Computed values

Formula	Symmetry	System	experiment	Method	Remark	Theoretical energy gap [eV]
Cs₂PbSnBr₆	P4/mmm	-	-	DFT (LDA)	-	0.74
NbWO₄	Cmmm	(010) surface plane, 7.0-Å-thick slab	-	DFT (PBEsol)	-	0.00
B32 LiCd	-	(111) surface plane, 3.8-Å-thick slab	-	DFT (PBEsol)	-	0.00
zinc-blende InP	F-43m	(110) surface, 8.4 Å film	bulk InP (zincblende, F-43m): band gap 1.29 eV (300 K)	HSE06@PBE	-	1.83
Ba₃P₄	Fdd2	(010) surface plane, 4.6-Å-thick slab	-	DFT (PBE)	-	1.00
GaAlN2	-	(11-20) film, about 8 Å thick, with In for the outermost Ga	-	HSE06@PBE	-	2.46
2H-SiC	-	-	band gap 3.3 eV (2H)	HSE06@PBE	-	3.17
γ-LiAlO₂	-	(001) surface plane, 9.4-Å-thick slab	-	PBEsol+D3	-	3.77
Sn₄Se₇S	R3m	-	-	GLLB-SC	doubtful: the cells may differ in a second way, such as a distortion that only some of them made, so their differences needn't come from the stated change	1.00
ZrO2	Pnma	-	ZrO2 (phase not stated): band gap 5.8 eV (indirect)	DFT (PBEsol)	-	4.26
Sr₂TiSnO₆	I4/m	(100) surface plane, 5.6-Å-thick slab	-	PBE0	-	5.19
C54-TiSi₂	-	(100) surface plane, 7.2-Å-thick slab	bulk TiSi2 (Fddd): band gap 0 eV (a metal, no gap)	DFT (PBEsol)	-	0.00